formula & space group & case & lab value & functional & remark & result \\
\hline
monoclinic Pb4Mg3S3Se4 & Cm & As_Se (site 4 of 4), 1 in 12 & - & r2SCAN & - & a-axis length 7.002 Å; lattice parameter b 4.040 Å; length of lattice vector c 24.07 Å; average nearest-neighbor distance at the 6-coordinate dopant site 2.861 Å; per-atom volume change ΔV/V0 -0.363 % \\
orthorhombic Sc2SbBi & Pbcm & - & - & r2SCAN & - & a-axis length 8.409 Å; lattice parameter b 7.281 Å; length of lattice vector c 7.005 Å \\
Mg5In & Amm2 & - & - & r2SCAN & - & E_f -0.05 eV/atom \\
orthorhombic Mg2GeO4 (magnesium orthogermanate) & Fddd & (001) facet, 10.8 Å film & - & rigid-ion Morse (force field) & - & γ_surf 1.24 J/m2 \\
orthorhombic Pd5V (100) & Cmmm & 5.8 Å film & - & r2SCAN & doubtful & spin polarization P close to the Fermi level 39.65 % \\
monoclinic SbSI (antimony sulfoiodide) & C2/m & N_S, 1 in 12 & - & HSE06+D3(BJ) & doubtful: it includes the strain energy of another functional's geometry & ΔE_sub 3.10 eV \\
hexagonal RhLaGe (11-20) & P63/mmc & 6.4 Å film & - & optB88-vdW & - & theoretical band gap 0.00 eV \\
L10 IrNb (101) & - & 6.9 Å film & - & MS-B86bl & doubtful: the cells may differ in a second way, such as a distortion that only some of them made, so their differences needn't come from the stated change & near-Fermi-level density of states (DOS, window half-width ≈ 0.2 eV) 0.993 states/eV per atom \\
orthorhombic Ga4IrFeY2 & Amm2 & - & - & PBEsol+DMFT & not the ground state & largest long-lived d-shell local moment in the paramagnetic state 1.693 Bohr magnetons; largest instantaneous d-shell magnetic moment 2.245 Bohr magnetons \\
Cr3Si-type V3Ge & - & Rh_V, 1 in 24 & - & HISS & - & near-Fermi-level density of states (DOS, window half-width ≈ 0.4 eV) 0.589 states/eV per atom \\
orthorhombic Rh5W & Amm2 & - & - & HSE06 & doubtful: it includes the strain energy of another functional's geometry & E_f -0.16 eV/atom \\
trigonal V4SeS7 & P3m1 & - & - & r²SCAN+D3(BJ) & doubtful: it includes the strain energy of another functional's geometry & energy relative to the composition-weighted average of VSe2 and VS2 in their P-3m1 forms -0.621 meV atom⁻¹ \\
Y2Pt8P & Cm & neutral Pt vacancy (site 5 of 5), 33-atom cell, from the pure elements & - & HSE06 & doubtful: it includes the strain energy of another functional's geometry & E_f 2.04 eV \\
tetragonal Mn5MoV4 (101) & P4/mmm & 11.2 Å film & - & r2SCAN & - & near-Fermi-level density of states (DOS, window half-width ≈ 0.2 eV) 0.609 states/eV per atom \\
orthorhombic Au4CsRbAsP & F222 & - & - & revPBE0 & doubtful: it includes the strain energy of another functional's geometry & energy relative to the composition-weighted average of RbCsAu4P2 and RbCsAu4As2 in their I-4m2 forms 0.435 meV atom⁻¹ \\
orthorhombic GaIn4As2Sb3 (100) & Imm2 & 6.7 Å film & - & r2SCAN & - & γ_surf 0.49 J/m2 \\
Ag4Al3 & R3m & (11-20) surface, 7.3 Å film & - & PBEsol & doubtful & near-Fermi-level density of states (DOS, window half-width ≈ 0.2 eV) 0.383 states/eV per atom \\
hexagonal GaPd2Sc & P63/mmc & - & GaPd2Sc (Fm-3m): volume = 15.97 Å³/atom (diffraction) & PET-OMat-S (machine-learned potential) & - & average volume per atom 17.4 Å³ per atom \\
Ir2PdNi & R-3m & (11-20) surface, 4.0 Å film & - & vdW-DF-cx & - & near-Fermi-level density of states (DOS, window half-width ≈ 0.2 eV) 1.776 states/eV per atom \\
monoclinic Ti3S4Te2 & C2/m & - & - & rVV10 & - & E_f -1.16 eV/atom \\
tetragonal PdPtCo2 (100) & P4/nmm & 8.0 Å film & - & HSE06 & - & theoretical band gap 0.00 eV \\
hexagonal BiSnRb & P63mc & - & - & AM05 & - & theoretical max. energy gap near EF 0.201 eV; theoretical E_gap (HOMO-LUMO) 0.201 eV \\
tetragonal NbYAsO & P4/nmm & - & - & mTASK & - & near-Fermi-level density of states (DOS, window half-width ≈ 0.4 eV) 0.387 states/eV per atom \\
MgSc3Au2 & P4/mmm & (101) surface, 13.0 Å film & - & PBEsol & - & γ_surf 1.42 J/m2 \\
Mg3Nb6O11 & P-3m1 & As substituting for O (next to 1 Mg and 3 Nb), 1 in 22 & - & AM05 & doubtful: it includes the strain energy of another functional's geometry & ΔE_sub 5.72 eV \\
monoclinic Cd3MgSSe3 & Cm & - & - & PBEsol & - & lowest optical-branch frequency at the BZ center (negative for an imaginary mode) 36.32 cm-1 \\
Ni3La3Ge2 & - & thin (001)-oriented layer, about 8 Å thick (on the ordered crystal's own axes), with Sc for the outermost La & - & r2SCAN & - & workfunction 4.27 eV \\
monoclinic Ir2Y5 (001) & C2/c & 7.1 Å film & - & HSE06 & - & workfunction 3.04 eV \\
LiFeSi2O6 & C2/c & (110) surface, 12.6 Å film & - & r2SCAN & not the ground state & γ_surf 0.73 J/m2 \\
tetragonal PtRh2 (001) & I4/mmm & 11.5 Å film & - & HSE06 & - & theoretical band gap 0.00 eV \\
monoclinic TeS & C2 & - & - & optB88-vdW & doubtful: the cell and its end members may not have kept one structure & mixing enthalpy (reference states: S and Te, both in space group P3221) 13.78 meV atom⁻¹ \\
β-diniobium carbide (11-20) & - & 5.4 Å film & - & HSE06 & doubtful: it includes the strain energy of another functional's geometry & γ_surf 3.46 J/m2 \\